First-principles data

- Ti2IrNiSi2 (space group P21/m), +0.75% uniaxial strain along [001]: DFT-PBE maximum first-shell bond length around silicon 2.693 Å, average lateral strain -0.246 %
- γ-Nb4N3: DFT-PBEsol D(E) averaged from about 0.2 eV below to about 0.2 eV above EF 0.407 states/eV per atom
- TaRu3 (space group Pm-3m), +1.5% uniaxial strain along [110]: DFT-r2SCAN (remark: doubtful: the k-mesh, or the interpolation on it, may be too coarse) mean NN distance 2.740 Å, minimum first-shell distance around Ru 2.740 Å, average lateral strain -0.438 %
- bcc molybdenum: DFT-r2SCAN elastic constant C44 107.0 GPa, Poisson's ratio (Hill) 0.299, longitudinal sound speed in the polycrystalline material 6.621 km/s, polycrystalline transverse sound velocity 3.545 km/s, ΘD (elastic) 471.0 K [observed: C44 = 110 GPa (bcc, single crystal, 298 K), Poisson's ratio = 0.293 (bcc, 298 K), longitudinal speed of sound = 6190 m/s (bcc, 293.15 K), transverse speed of sound = 3350 m/s, or 3.35 km/s (298 K), Debye temperature = 450 K (calorimetric, low-temperature limit)]
- tetragonal MgPb (space group P4/mmm), +3.6% (001) biaxial strain, out-of-plane dimension fixed: r2SCAN+D3(BJ) (remark: doubtful: it relaxed to a cell whose proportions differ from the given one's by over 8%) D(E) averaged from about 0.2 eV below to about 0.2 eV above EF 0.417 states/eV per atom, Fermi-surface average of vF 12.79 10⁵ m/s, strain energy 19.36 meV atom⁻¹, mean biaxial stress (tension positive) 3.169 GPa
- orthorhombic GeSi2O6 (space group C222), [001] axis strained uniaxially by +1.6%: rigid-ion Morse (force field) cell volume per atom 14.9 A^3/atom
- Cu (space group I4/mmm), at 9 GPa: DFT (LDA) cell volume per atom 10.7 A^3/atom [observed: Cu (Fm-3m) at ambient pressure: volume = 11.81 Å³/atom (diffraction)]
- trigonal K2NaCl3 (space group P-3m1), +1.2% isotropic strain within the (0001) plane: DFT-PBE total (electronic + ionic) dielectric constant 6.4
- rhombohedral CuInC2O6 (space group R-3), at p = 4.5 GPa: DFT-PBEsol dilatation ΔV/V -4.166 %
- 2H-silver aluminate, +1.5% isotropic strain within the (0001) plane: WC strain energy 5.466 meV atom⁻¹, mean biaxial stress (tension positive) 4.988 GPa
- low-temperature lithium arsenate, +1.5% (001) biaxial strain, out-of-plane dimension fixed: DFT-PBE hole effective mass mh* harmonically averaged over directions 3.073 m0, strain energy 1.904 meV atom⁻¹, mean biaxial stress (tension positive) 2.250 GPa
- orthorhombic zirconium germanate (space group Cmmm): SevenNet-0 (machine-learned potential) E_form -2.43 eV atom⁻¹
- hexagonal AuCo4In3 (space group P-6m2), at p = 5 GPa: DFT-PBE net magnetic moment μ 0.84 μ_B/atom
- Li5InP (space group P4/mmm): PET-OMat-S (machine-learned potential) elastic constant C44 15.89 GPa, Poisson's ratio (Hill) 0.263, longitudinal sound speed in the polycrystalline material 4.303 km/s, polycrystalline transverse sound velocity 2.441 km/s, ΘD (elastic) 309.5 K
- rhombohedral AsSbSTe2 (space group R3m): PBE+D3(BJ) lowest zone-center optical phonon frequency (negative if imaginary) 48.13 1/cm
- rhombohedral ordered Ga0.5Al1.5O3 (space group R3): DFT-r2SCAN (remark: without LO-TO splitting) highest phonon wavenumber at q = 0 (without LO–TO splitting) 744 1/cm